First-principles data

Within r²SCAN, AlPtCuTi (F-43m, No. 216) is found to have a density of 9.697 g/cm³, a mean NN distance of 2.647 angstrom, a lattice parameter a of 6.113 angstrom and a mean bond length between the Cu site and its 12 nearest neighbours of 2.783 angstrom.
Within MACE-MPA-0 (machine-learned potential), SnInSb (P6<sub>3</sub>mc, No. 186) is found to have a bulk modulus of 27 GPa.
Within r²SCAN, Ce3Co2Zn2 (C2/m) (at 9 GPa) is found to have a density of electronic states g(E) within roughly 0.2 eV on either side of the Fermi level of 1.280 states/eV per atom.
Within GGA-PBEsol, Pt<sub>2</sub>Sc<sub>2</sub>Ge<sub>3</sub> (Cmcm, No. 63) is found to have a density of electronic states g(E) within roughly 0.4 eV on either side of the Fermi level of 0.399 states/eV per atom.
Ta3NbW2C3 (P3m1) was studied in BEEF-vdW, where its E<sub>f</sub> equals -0.43 eV per atom.
Within r²SCAN, PdAu2Sn4 (R-3m) is found to have a density of 10.06 g/cm³, a mean NN distance of 2.768 angstrom, a lattice parameter a of 4.435 angstrom, a cell parameter along the c axis of 28.35 angstrom and a mean first-shell distance ⟨R⟩ for the Sn site of 2.945 angstrom.
Mg3Cd2Zn3O8 (Cm) (at 12 GPa) was studied in r²SCAN, where its longest Zn bond length in the first coordination shell equals 1.960 angstrom and its volume change equals -7.708 %.
Within r²SCAN, ordered Hg<sub>0.25</sub>Zn<sub>0.75</sub>S (P3m1, No. 156) (ε<sub>biax</sub> = +1% in the (0001) plane) (remark: doubtful) is found to have a low-frequency dielectric constant of 11.0.
Within r²SCAN+D3(BJ), carbon dioxide (C2/c, No. 15) (at 6 gigapascals) (remark: doubtful) is found to have a cell parameter along the c axis of 4.631 angstrom.
MgGa (C2/m) (+1.6% uniaxial strain along [001]) was studied in GGA-PBEsol (remark: doubtful), where its strain energy equals 1.057 meV per atom.
Within r²SCAN, Mo<sub>5</sub>Ti<sub>3</sub> (P4/mmm, No. 123) is found to have a density of 8.248 g/cm³, a mean NN distance of 2.693 angstrom, a lattice parameter a of 3.142 angstrom, a cell parameter along the c axis of 12.71 angstrom and a mean bond length between the Mo site and its 14 nearest neighbours of 2.909 angstrom.
AgNi<sub>8</sub> (I4/mmm, No. 139) was studied in DFT-LDA, where its calculated band gap equals 0.00 eV.
Within PET-OMAD-S (machine-learned potential), Zn<sub>12</sub>AuPtSr<sub>2</sub> (I4/mmm, No. 139) is found to have a cell volume per atom of 18.6 Å³/atom.
Mo3VS8 (P-6m2) (-1.5% biaxial strain in the (0001) plane) was studied in vdW-DF2, where its density of electronic states g(E) within roughly 0.4 eV on either side of the Fermi level equals 0.131 states/eV per atom, its spin polarisation in the vicinity of the Fermi level equals -40.15 %, its largest single-site spin moment (m<sub>max</sub>) equals 1.047 Bohr magnetons, its strain energy equals 6.442 meV per atom and its avg. in-plane stress (+ = tension) equals -3.381 GPa.
Within HSE, Co<sub>6</sub>Mo<sub>7</sub> (R-3m, No. 166) (+3% uniaxial strain parallel to [1-100]) is found to have a cell volume per atom of 12.8 Å³/atom.
Within optPBE-vdW, InCo<sub>3</sub>Mn<sub>2</sub> (Cmmm, No. 65) (remark: doubtful: it includes the strain energy of another functional's geometry) is found to have an E<sub>f</sub> of 0.09 eV per atom.
Within GGA-PBEsol, Sr<sub>2</sub>CN<sub>2</sub>H<sub>2</sub> (P-3m1, No. 164) (remark: without LO-TO splitting) is found to have a top zone-centre optical mode of 2100 cm^-1.
ZnMg<sub>5</sub>S<sub>4</sub>TeSe (Pm, No. 6) was studied in GGA-PBEsol, where its calculated direct band gap equals 1.384 eV.
Within optB88-vdW, nickel disulfide (R-3m, No. 166) is found to have a cell volume per atom of 17.6 Å³/atom. In the lab, NiS2 (Pa-3) shows a volume of 15.24 Å³/atom (135 K, diffraction).
W<sub>6</sub>Mo (C2/m, No. 12) (at 12 gigapascals) was studied in GGA-PBEsol, where its density of electronic states g(E) within roughly 0.2 eV on either side of the Fermi level equals 0.484 states/eV per atom.
ordered Hf<sub>0.5</sub>Ti<sub>0.5</sub>SSe (Cm, No. 8) was studied in rVV10, where its density equals 5.466 g/cm³, its mean NN distance equals 2.526 angstrom, its lattice parameter a equals 13.49 angstrom, its b lattice parameter equals 3.629 angstrom, its cell parameter along the c axis equals 6.279 angstrom and its conventional unit cell angle β equals 117.6 °.
Within GGA-PBEsol, Pd<sub>4</sub>FeMn<sub>3</sub> (P2/m, No. 10) is found to have a density of electronic states g(E) within roughly 0.2 eV on either side of the Fermi level of 0.698 states/eV per atom, a spin polarisation in the vicinity of the Fermi level of -55.41 % and a largest single-site spin moment (m<sub>max</sub>) of 3.811 Bohr magnetons.
C<sub>2</sub>H<sub>6</sub>Hg<sub>2</sub>O<sub>6</sub>S<sub>2</sub> (C2/c, No. 15) (at 3 gigapascals) was studied in MACE-MPA-0+D3(BJ) (machine-learned potential) (remark: without LO-TO splitting), where its top zone-centre optical mode equals 3112 cm^-1.
Within PET-MAD-S 1.6 (machine-learned potential), Al<sub>3</sub>Cu<sub>2</sub>Ni<sub>2</sub> (I4mm, No. 107) (ε<sub>biax</sub> = +2.4% in the (001) plane) is found to have a strain energy of 6.657 meV per atom and an avg. in-plane stress (+ = tension) of 3.825 GPa.